Computed values

1. orthorhombic V2O5 (Pmmn), -1.2% (001) biaxial strain: r2SCAN longest distance from V to its first shell of neighbours 2.023 Å, strain normal to the (001) plane 2.924 %
2. monoclinic FePd (C2/m): r2SCAN net magnetic moment 1.68 μB/atom; vs experimental value: Fe0.5Pd0.5 (alloy, Fm-3m): saturation moment per atom 1.586 μB